First-principles data

AM05 gives CsCl-type MgPd (+2% uniaxial strain along [001]) an electronic DOS in a window of about ±0.2 eV centered on the Fermi energy of 0.401 states/eV per atom, an average electron speed at the Fermi level of 6.515 10⁵ m/s and a uniaxial stress σ (positive in tension) of -0.481 GPa. PBE+D3(BJ) gives Na6SbBi (P-6m2) an elastic tensor component C33 of 52.45 GPa, an elastic tensor component C44 of 8.76 GPa, an isotropic Poisson ratio (VRH) of 0.231, a polycrystalline longitudinal sound velocity of 3.408 km s⁻¹, a transverse acoustic velocity vT in polycrystalline form of 2.016 km s⁻¹ and a ΘD (elastic) of 216.8 K. PW91 gives Cd5Se2Te3 (I-4m2) (at 3 GPa) a theoretical electronic band gap of 0.55 eV. Experiment gives CdSe0.4Te0.6 (alloy) at ambient pressure a band gap of 1.32 eV (minimum of gap versus composition). r2SCAN+rVV10 predicts that TlI (Cmcm) has a cell parameter a of 4.601 Å, a unit-cell parameter b of 12.87 Å, a length of lattice vector c of 5.203 Å, a mass per unit volume of 7.141 g/cm^3, a mean NN distance of 3.329 Å and a min. NN distance for Tl of 3.329 Å. Measurements on it find a = 4.582, b = 12.92, c = 5.251 Å (diffraction, on the paper's own axes) and a density of 7.07 g/cm³ (α, rhombic, 293 K). DFT-PBE predicts that a sheet of ZrPb3S8 has an ionization potential of 6.61 eV. GFN1-xTB (tight binding) predicts that Ga6AlInP8 (Pm) (-0.8% uniaxial strain along [010]) has a V/N of 22.6 Å³/atom. GFN1-xTB (tight binding) predicts that InGa3AlP5 (R3m) has a V/N of 22.8 Å³/atom. PBEsol0 gives CdZnNbVO7 (P1) (-3% biaxial strain in the (001) plane) a theoretical electronic band gap of 5.20 eV. DFT-PBEsol predicts that ZrTiSi4 (Amm2) has a d_max from Zr to its first coordination shell of 2.991 Å. DFT-PBEsol gives Au3CdPb (P3m1) (-1% uniaxial strain along [11-20]) a V/N of 21.5 Å³/atom. DFT-PBEsol predicts that VNbO2Se2 (Cmmm) has an enthalpy of formation of -1.50 eV per atom. DFT-PBEsol gives C15 ZrZn2 a V/N of 16.1 Å³/atom. When it is measured, the volume is 16.86 Å³/atom (diffraction). DFT-PBE predicts that Sr2TiSnO6 (P4/m) has a CBM effective mass of 0.45 m₀. DFT (LDA) predicts that Ni3Ga4 (C2/m) has an electronic DOS in a window of about ±0.2 eV centered on the Fermi energy of 0.459 states/eV per atom. PET-OMat-S+D3(BJ) (machine-learned potential) gives Zr3Ge3Si6N16 (P1) a bulk modulus B0 of 155 GPa. DFT-PBEsol predicts that SnSi2O6 (C2) (on the lattice of GeSi2O6) has a theoretical electronic band gap of 3.31 eV.